Computed values

r2SCAN predicts that hexagonal diamond Si in P6_3/mmc (under uniaxial strain of +1.6% in the [0001] direction) (remark: without LO-TO splitting) has a highest phonon wavenumber at q = 0 (without LO–TO splitting) of 510 cm-1. In the lab, unstrained Si (4-layer polytype, P63/mmc) shows a highest zone-centre phonon of 516 cm⁻¹ (powder, Raman at room temperature).